DFT results

When ordered Hf$_{0.6}$Zr$_{0.4}$N (space group R-3m) ((0001) biaxial strain, ε = -1.5%) is calculated with DFT-PBEsol, the strain normal to the (0001) plane is 1.319 %.

When Mn3CoAg3O8 (space group P-1) is calculated with DFT-r2SCAN, the magnetic moment is 0.87 μB/atom.

We ran PET-OMat-S (machine-learned potential) on cubic silicon nitride (under 8 GPa pressure) and found that its volume is 8.2 Å³/atom. When Si3N4 (P63/m) at ambient pressure is measured, the volume is 10.39 Å³/atom (200 K, diffraction).

When beta-NaFeO2-type zinc germanium nitride ((001) biaxial strain, ε = +1.2%) is calculated with DFT-PBE, the lattice constant a is 5.577 Å, the lattice constant b is 6.574 Å, the lattice constant c is 5.220 Å, the density is 5.762 g/cm³, the mean distance to the nearest neighbour is 1.932 Å and the shortest distance from Zn to its first shell of neighbours is 2.068 Å. When ZnGeN2 (Pna21) is measured, a = 5.45 Å (powder, neutron diffraction, on the paper's own axes).

When K$_4$ZnP$_2$ (space group C222$_1$) ((001) biaxial strain, ε = +4.5%) is calculated with DFT-r2SCAN, the longest distance from Zn to its first shell of neighbours is 2.196 Å and the strain normal to the (001) plane is -2.513 %.

When hafnium oxide (space group C2/m) is calculated with SevenNet-0+D3(BJ) (machine-learned potential), the volume is 14.5 Å³/atom. Experimentally, HfO2 (P21/c) has a volume of 11.53 Å³/atom (diffraction).

When Ag3In3BiSb (space group Pmm2) is calculated with DFT-PBE (remark: doubtful: the k-mesh, or the interpolation on it, may be too coarse), the density of states within about 0.2 eV of the Fermi level is 0.374 states/eV per atom.

When Nb$_3$CrC$_2$ (space group Cm) is calculated with PET-OMat-S (machine-learned potential), the formation energy is -0.32 eV/atom.

We ran SevenNet-l3i5 (machine-learned potential) on PbAl$_2$TiO$_6$ (space group P-3m1) (remark: without LO-TO splitting) and found that its highest zone-center phonon is 762 cm-1.

We ran DFT-PBEsol on CuAuBrI (space group Pmm2) (under 6 GPa pressure) and found that its volume is 24.5 Å³/atom.

We ran MACE-MPA-0 (machine-learned potential) on ordered GeZr$_{0.5}$Ti$_{0.5}$O$_3$ (space group Amm2) and found that its lowest optical phonon at the zone centre (negative if imaginary) is -198.2 cm⁻¹.

We ran DFT-PBEsol on ordered Ga$_{0.5}$Al$_{0.5}$N (space group P3m1) (uniaxial [0001] strain of +2%, laterally clamped) and found that its hole mass (harmonic mean over directions) is 0.584 m_e, its energy relative to the unstrained cell is 4.947 meV/atom and its uniaxial stress, positive in tension is 7.395 GPa.